| Formula | Space group | System | Theory | Remark | Result | experiment |
|---|---|---|---|---|---|---|
| ordered Mg0.5Zn0.5Se(11-20) slab | P3m1 | 6.2 Å thick | PET-MAD-S 1.6 (machine-learned potential) | - | surface energy per unit area 0.5 J m-2 | - |
| orthorhombic CrB(0 0 1) slab | - | 8.7 Å thick | WC | doubtful: it includes the strain energy of another functional's geometry | surface energy per unit area 4.2 J m-2 | - |
| ordered WSe1.5Te0.5 | P3m1 | Bi(Te) defect, 1 out of 4 | GGA-PBEsol | doubtful: the moment doesn't fit the electron count, so bands are partly filled on this k-mesh | total spin magnetic moment of the cell 0.643 μB; largest local spin magnetic moment μ_spin 0.139 μB | - |
| Hf3ZrNb4N8 | P-6m2 | neutral Zr-on-Hf antisite, 32-atom cell, from the pure elements | MACE-MPA-0 (machine-learned potential) | - | defect formation enthalpy ΔHf 0.2 eV | - |
| Ta3CN2(0 1 0) slab | Amm2 | 13.5 Å thick | GGA-PBEsol | - | work function Φ 4.7 eV | - |
| NbSSe | - | 2D form, at an in-plane biaxial strain of +1% | GFN1-xTB (tight binding) | - | N(E) within ~0.4 eV of EF 0.950 states/eV per atom | - |
| Cd2Zn6S6TeSe | Pm | - | GLLB-SC | - | electron effective mass m* 0.18 m₀ | - |
| GaSc3O6 | R-3 | Sc(Ga)[0] defect, vs. pure elements, 40 atoms/cell | r2SCAN+rVV10 | doubtful: it includes the strain energy of another functional's geometry | defect formation enthalpy ΔHf -4.5 eV | - |
| ordered BeI1.5Br0.5 | Cm | - | PBE+D3(BJ) | - | bulk modulus B 9 GPa | - |
| Ru2Pt5Ge2Si2 | P3m1 | - | GGA-PBEsol | - | volume per atom 15 Å^3/atom | - |
| Li2Mn3NbO8 | C2/m | Ge(Mn) defect (site 2 of 2), 1 out of 6 | HSE | - | theoretical HOMO-LUMO gap 0.210 eV; total spin magnetic moment of the cell 11 μB; largest local spin magnetic moment μ_spin 4.452 μB | - |
| ordered Cd0.5Zn0.5Se | P-4m2 | - | HSE | - | theoretical band-gap energy 1.7 eV | Cd0.5Zn0.5Se (alloy, F-43m): band gap 2.1 eV (experimental value quoted from Adachi's 2009 compilation) |
| GeTe | - | Sb(Ge) defect in a sheet, Sb doping level: 25% | r²SCAN | doubtful | total spin magnetic moment of the cell 0.285 μB; largest local spin magnetic moment μ_spin 0.084 μB | - |
| CdSnGe2Te2 | R3m | 2D form, 1L nanosheet | MACE-MPA-0 (machine-learned potential) | doubtful: it includes the strain energy of another functional's geometry | formation energy 0.0 eV/atom | - |
| K2Au3 | Immm | - | r²SCAN | - | formation energy -0.4 eV/atom | - |
| AgBiCrMoO8 | I-4 | - | GGA-PBE | - | mixing enthalpy with respect to I-4 AgBiCr2O8 and I-4 AgBiMo2O8 -3.792 meV per atom | - |
| PtAl | - | (001)-oriented film, around 10 Å in thickness | GGA-PBE | - | theoretical band-gap energy 0.0 eV | - |
| Ta5NbN6 | P-62m | - | GGA-PBEsol | - | volume per atom 11 Å^3/atom | - |
| ordered Si0.5Ge2.5N4 | Pm | Sb(Ge) defect (site 3 of 5), 1 out of 10 | r²SCAN | doubtful: it includes the strain energy of another functional's geometry | energy of substitution 3.8 eV | - |
| CoNiSi4 | R-3m | Co(Ni)[0] defect, vs. pure elements, 24 atoms/cell | GGA-PBEsol | - | defect formation enthalpy ΔHf -0.3 eV | - |
| wurtzite AlP(11-20) slab | P63mc | 9.7 Å thick | LDA | - | electron affinity χ 3.9 eV | - |
| clinopyroxene MgGeO3(0 0 1) slab | - | 10.2 Å thick | HSE | - | ionization potential (IP) 7.5 eV | - |
| Sc2InN3 | Immm | Zr(Sc) defect, Zr doping level: 25% | r²SCAN | - | lattice parameter along the a axis 3.237 Å; b 4.575 Å; unit cell dimension c 9.692 Å; mean distance between the dopant and its 6 nearest neighbours 2.261 Å; volume change per atom 1.315 % | - |
| Mg3STe2(11-20) slab | P3m1 | 10.9 Å thick | GGA-PBEsol | - | ionization potential (IP) 5.7 eV | - |
| ordered Mg0.5Zn0.5O(0 0 1) slab | I41/amd | 8.5 Å thick | GGA-PBEsol | - | theoretical band-gap energy 1.3 eV | Mg0.5Zn0.5O (alloy): band gap 4.5 eV (film, metastable solid solution) |
| HfTiSn2S8 | P1 | Bi(Sn) defect (site 2 of 2), 1 out of 4 | optB88-vdW | - | energy of substitution 0.6 eV | - |
| zinc-blende Sn0.5Ge0.5(1 1 0) slab | - | H-terminated 6.5 Å slab | GGA-PBE | - | excess energy per unit surface area vs. the bulk and free H2 molecules 0.323 J m-2 | - |
| SnGe3O8 | Cmmm | neutral O vacancy (site 2 of 3), 24-atom cell, from the pure elements | MACE-MPA-0 (machine-learned potential) | - | defect formation enthalpy ΔHf 4.2 eV | - |
| CsCl-type VFe(1 1 0) slab | - | 8.0 Å thick | r²SCAN | doubtful | net spin moment 0.1 μB per atom | - |
| TiCo6Si2Ge4 | P-6m2 | - | PET-OMat-S (machine-learned potential) | - | VRH shear modulus G 107.3 GPa; VRH Young's modulus 268.5 GPa; highest zone-center phonon frequency of the computed cell 420.5 cm^-1; mixing enthalpy with respect to P6/mmm TiCo6Ge6 and P6/mmm TiCo6Si6 -0.913 meV per atom; Voigt-Reuss-Hill Poisson ratio ν_VRH 0.251; polycrystalline P-wave velocity 6.510 km/s | - |
| Bi2SSe2 | R-3m | sheet, 2 layers | HSE06@PBE | - | theoretical Eg (direct) 0.904 eV | - |
| anatase TiO2(1 0 0) slab | - | 5.7 Å thick | GGA-PBEsol | - | ionization potential (IP) 6.9 eV | TiO2 (anatase, I41/amd): ionisation energy 7.3 eV (valence band maximum relative to vacuum) |